DFT results

rhombohedral lanthanum titanium aluminum oxide LaTiAl$_2$O$_6$ (space group R32, No. 155); PET-OMat-S (machine-learned potential); V/N: 10 A^3/atom
Sn2Si5Ge (space group P3m1), +0.5% uniaxial strain along [11-20]; r2SCAN; V/N: 24 A^3/atom
cubic LaGeAlTiO$_6$ (space group F-43m, No. 216); LDA; V/N: 11 A^3/atom
tetragonal lithium cobalt oxide Li$_6$CoO$_4$ (space group P4$_2$/nmc, No. 137); PBEsol+U; V/N: 9 A^3/atom
hexagonal ordered Ta$_{0.4}$Nb$_{0.6}$C (space group P-6m2, No. 187); PET-OMat-S (machine-learned potential); V/N: 12 A^3/atom
trigonal sodium nickel tungsten oxide NaNiW$_2$O$_8$ (space group P-3m1, No. 164); PBE+U; V/N: 16 A^3/atom
α-MoSi$_2$; PBEsol; V/N: 13 A^3/atom; vs lab value: volume = 13.42 Å³/atom (diffraction)
trigonal ordered Sc$_{0.5}$In$_{0.5}$N (space group P3m1, No. 156); PBEsol; V/N: 12 A^3/atom
monoclinic SnSi$_5$Ge$_6$ (space group C2, No. 5), +2% uniaxial deformation along [010]; SevenNet-l3i5 (machine-learned potential); V/N: 23 A^3/atom
tetragonal Pt$_2$NCl (space group P-4m2, No. 115); PET-OMat-S (machine-learned potential); V/N: 16 A^3/atom
tetragonal lithium lanthanum tungsten oxide LiLaW$_2$O$_8$ (space group I-4, No. 82); PET-MAD-S 1.6 (machine-learned potential); V/N: 13 A^3/atom
hexagonal ordered Ba$_{0.5}$Sr$_{0.5}$GeS$_3$ (space group P-6m2, No. 187); PBE; V/N: 24 A^3/atom
tetragonal aluminum vanadium oxide AlVO$_4$ (space group I-4m2, No. 119), +1% biaxial strain parallel to (100); CHGNet 0.3.0 (machine-learned potential); V/N: 11 A^3/atom
In2AlN3 (space group Imm2); PET-MAD-S 1.6 (machine-learned potential); V/N: 14 A^3/atom
Sn2Si3CGe4 (space group R3m), +3% biaxial strain in the (0001) plane; PBEsol; V/N: 23 A^3/atom
orthorhombic tantalum hafnium tungsten carbide TaHfWC$_3$ (space group Imm2, No. 44); MACE-MPA-0 (machine-learned potential); V/N: 11 A^3/atom
rhombohedral ordered Sn$_{0.125}$Si$_{0.375}$Ge$_{0.5}$ (space group R3m, No. 160); PBE; V/N: 24 A^3/atom
hexagonal titanium niobium aluminum carbide TiNbAlC (space group P-6m2, No. 187); PET-OMAD-S (machine-learned potential); V/N: 14 A^3/atom
trigonal strontium zirconium tin sulfide Sr$_2$ZrSnS$_6$ (space group P-3m1, No. 164), at p = 4.5 GPa; PET-OMat-S (machine-learned potential); V/N: 23 A^3/atom
CdGeN2 (space group P3m1), +3% biaxial strain in the (0001) plane; PBE; V/N: 15 A^3/atom
orthorhombic Ta$_2$NbW$_3$ intermetallic (space group Cmmm, No. 65); r2SCAN; V/N: 17 A^3/atom
tetragonal NbCo$_2$Al intermetallic (space group P4/mmm, No. 123); PBEsol; V/N: 13 A^3/atom
rhombohedral ordered Ga$_{0.5}$Al$_{0.5}$As$_{0.5}$Sb$_{0.5}$ (space group R3m, No. 160); PBE+D3(BJ); V/N: 26 A^3/atom
fluorite-type Al$_2$Cu; PBE; V/N: 16 A^3/atom; vs lab value: Al2Cu (I4/mcm): volume = 14.96 Å³/atom (diffraction)
rhombohedral PbSn intermetallic (space group R-3m, No. 166), starting model isostructural with CuPt; r2SCAN; V/N: 29 A^3/atom
trigonal ordered TiSe$_{1.5}$Te$_{0.5}$ (space group P3m1, No. 156), +0.5% biaxial strain parallel to (0001); PBE+D3(BJ); V/N: 22 A^3/atom
monoclinic W$_2$MoGe$_3$Si$_3$ (space group Cm, No. 8), +0.75% uniaxial deformation along [001]; SevenNet-0 (machine-learned potential); V/N: 15 A^3/atom
rhombohedral lithium chromium cobalt oxide LiCr$_3$Co$_2$O$_8$ (space group R3m, No. 160); PBE+U; V/N: 10 A^3/atom
hexagonal-diamond Ge (space group P63/mmc), -1% biaxial strain in the (0001) plane; PBE+rVV10L; V/N: 23 A^3/atom; vs lab value: unstrained Ge (Fd-3m): volume = 22.63 Å³/atom (diffraction)
orthorhombic ordered W$_{0.5}$Mo$_{0.5}$Te$_2$ (space group Pmn2$_1$, No. 31), -0.5% biaxial strain parallel to (001); PBE+D3(BJ); V/N: 24 A^3/atom
orthorhombic CsPbBr3 (space group Pnma), +2% uniaxial strain along [100]; r2SCAN; V/N: 39 A^3/atom; vs lab value: unstrained CsPbBr3 (Pnma): volume = 39.83 Å³/atom (diffraction)
Pd8In3Sn (space group P-6m2); PBE; V/N: 17 A^3/atom